When K2VO8P2 [#19] is calculated with the filling of voids (a learned potential's choice of filling), the moles of Li atoms taken up per mole of host formula units is 1.
We ran r2SCAN+rVV10 on Sc4GeSi2Te [Cmcm] and found that its decomposition energy ΔEd (compound minus competing phases) is 59 meV/atom and its density of states at the Fermi energy is 0.49 per eV per atom.
When Sn2ZnCdN4 [#31] is calculated with r2SCAN, the volume per atom is 14.5 A^3/atom.
As measured, RhTbO3 (Pnma) has a volume of 11.51 Å³/atom (294 K, diffraction). When RhTbO3 [#11] is calculated with r2SCAN+rVV10, the volume per atom is 11.2 A^3/atom.
When Rb2GdScO4 [Pc] is calculated with r2SCAN, the crystallographic density Dx is 4.30 g cm⁻³, the decomposition energy ΔEd (compound minus competing phases) is 81 meV/atom and the cohesive energy is 5.43 eV/atom.
We ran r2SCAN+rVV10 on double perovskite BiNaCs2Cl6 and found that its crystallographic density Dx is 3.78 g cm⁻³, its decomposition energy ΔEd (compound minus competing phases) is -12 meV/atom and its cohesive energy is 3.25 eV/atom.
When La4IrCu2Si3HCl [R3m] is calculated with PBEsol, the volume per atom is 20.0 A^3/atom.
We ran r2SCAN+rVV10 on Mg2BiLi3O6(131) surface [#12] and found that its E_surf is 1.09 J m⁻².
When InBaF5 [#14] is calculated with r2SCAN, the bulk modulus B is 47 GPa.
We ran r2SCAN+rVV10 on a neutral V(Zn) center in ZnPdTi6 [#200] and found that its change in net magnetic moment per vacancy is 0.00 Bohr magnetons.
We ran r2SCAN on Co8Ta(0001) surface [#162] (slab: large) and found that its ΔE_O* (r2SCAN) is -1.43 eV.
We ran r2SCAN on OsCo2Ta3N [#227] and found that its modulus of rigidity (G) is 141 GPa and its modulus of elasticity is 363 GPa.
When La7Na2 [#164] is calculated with r2SCAN+rVV10, the crystallographic density Dx is 4.97 g cm⁻³, the decomposition energy ΔEd (compound minus competing phases) is 15 meV/atom, the cohesive energy is 3.53 eV/atom and the density of states at the Fermi energy is 0.74 per eV per atom.
We ran r2SCAN on Ti26La4N39(001) surface [#12] and found that its E_surf is 1.04 J m⁻².
We ran r2SCAN+rVV10 on ordered Zr0.5Ti0.5Ge [#31] and found that its calculated band-gap energy is 0.00 eV.
When Lu3V8PO24 [P1] is calculated with HSE06, the volume per atom is 11.2 A^3/atom.